DFT results

CaIrO3 [Cmcm]
functional: DFT (r2SCAN)
average volume per atom: 11.3 Å³/atom
measured: volume 11.31 Å³/atom (293 K, diffraction)

monoclinic InTeSe [P21/c, #14]
functional: r2SCAN+rVV10
average volume per atom: 30.7 Å³/atom

orthorhombic CaMo2O4 [Pmmn, #59]
functional: r2SCAN+U
average volume per atom: 13.4 Å³/atom

monoclinic InAlTe3 [Cc, #9]
functional: r2SCAN+rVV10
average volume per atom: 34.0 Å³/atom

trigonal Nb3Cl8 [P-3m1, #164]
functional: r2SCAN+rVV10
average volume per atom: 21.9 Å³/atom

rhombohedral LiNbO2 [R3m, #160]
functional: DFT (r2SCAN)
average volume per atom: 9.6 Å³/atom
measured: LiNbO2 (P63/mmc): volume 9.66 Å³/atom (diffraction)

VO(SeO3) [P21/c]
functional: r2SCAN+U
average volume per atom: 12.9 Å³/atom

Ta4CN [C2/m]
functional: DFT (r2SCAN)
average volume per atom: 13.6 Å³/atom

orthorhombic Sr2GeSe2S2 [Ama2, #40]
functional: r2SCAN+rVV10
average volume per atom: 26.7 Å³/atom

monoclinic Rb2SiS3 [C2/m, #12]
functional: r2SCAN+rVV10
average volume per atom: 29.0 Å³/atom
measured: volume 29.48 Å³/atom (296 K, diffraction)

cubic Ba2MgSeO6 [Fm-3m, #225]
functional: DFT (r2SCAN)
average volume per atom: 12.6 Å³/atom

Tl6TeO6 [R-3]
functional: DFT (r2SCAN)
average volume per atom: 19.5 Å³/atom
measured: volume 19.02 Å³/atom (diffraction)

monoclinic AgBS2 [C2/c, #15]
functional: r2SCAN+rVV10
average volume per atom: 18.4 Å³/atom

Ag6TiF12 [R-3]
functional: DFT (r2SCAN)
average volume per atom: 14.8 Å³/atom

cubic Cu3AsS4 [P-43m, #215]
functional: DFT (r2SCAN)
average volume per atom: 18.2 Å³/atom
measured: Cu3AsS4 (Pmn21): volume 18.27 Å³/atom (diffraction)

orthorhombic LaTmO3 [Pnma, #62]
functional: DFT (r2SCAN)
average volume per atom: 14.7 Å³/atom

trigonal LaNiIrO6 [P312, #149]
functional: r2SCAN+U
average volume per atom: 13.0 Å³/atom

hexagonal CaNb4O11 [P6322, #182]
functional: DFT (r2SCAN)
average volume per atom: 12.9 Å³/atom

orthorhombic CoCl2·H2O [Pna21, #33]
functional: r2SCAN+U+rVV10
average volume per atom: 14.2 Å³/atom
measured: CoH2Cl2O (Pnma): volume 14.71 Å³/atom (298 K, diffraction)

cubic Dy2V2O7 [Fd-3m, #227]
functional: r2SCAN+U
average volume per atom: 11.3 Å³/atom

bcc Fe [Im-3m]
functional: DFT (r2SCAN)
average volume per atom: 11.8 Å³/atom
measured: volume 11.77 Å³/atom (300 K, diffraction)

orthorhombic BiTa2O6F [Imma, #74]
functional: DFT (r2SCAN)
average volume per atom: 14.3 Å³/atom

fresnoite-type (NH4)2V3O8
functional: r2SCAN+U+rVV10
average volume per atom: 10.2 Å³/atom
measured: volume 10.51 Å³/atom (diffraction)

Bi7O5F11 [C2]
functional: DFT (r2SCAN)
average volume per atom: 14.9 Å³/atom
measured: volume 14.85 Å³/atom (293 K, diffraction)

cubic Ca6Al7O16 [I-43d, #220]
functional: DFT (r2SCAN)
average volume per atom: 14.9 Å³/atom
measured: volume 14.79 Å³/atom (diffraction)

orthorhombic CsAgBr2 [Cmcm, #63]
functional: r2SCAN+rVV10
average volume per atom: 33.0 Å³/atom
measured: volume 33.86 Å³/atom (diffraction)

monoclinic AgBSe2 [C2/c, #15]
functional: r2SCAN+rVV10
average volume per atom: 19.7 Å³/atom

BaMoO4 [I41/amd]
functional: DFT (r2SCAN)
average volume per atom: 19.1 Å³/atom
measured: BaMoO4 (I41/a): volume 16.67 Å³/atom (298 K, diffraction)

monoclinic CaNbF6 [C2/m, #12]
functional: DFT (r2SCAN)
average volume per atom: 18.9 Å³/atom

cubic K4CaU3O12 [Im-3m, #229]
functional: DFT (r2SCAN)
average volume per atom: 15.9 Å³/atom
measured: volume 15.76 Å³/atom (diffraction)

tetragonal ZnSnSb2 [I-42d, #122]
functional: r2SCAN+rVV10
average volume per atom: 31.1 Å³/atom

monoclinic Ta3O6N [Cm, #8]
functional: DFT (r2SCAN)
average volume per atom: 13.8 Å³/atom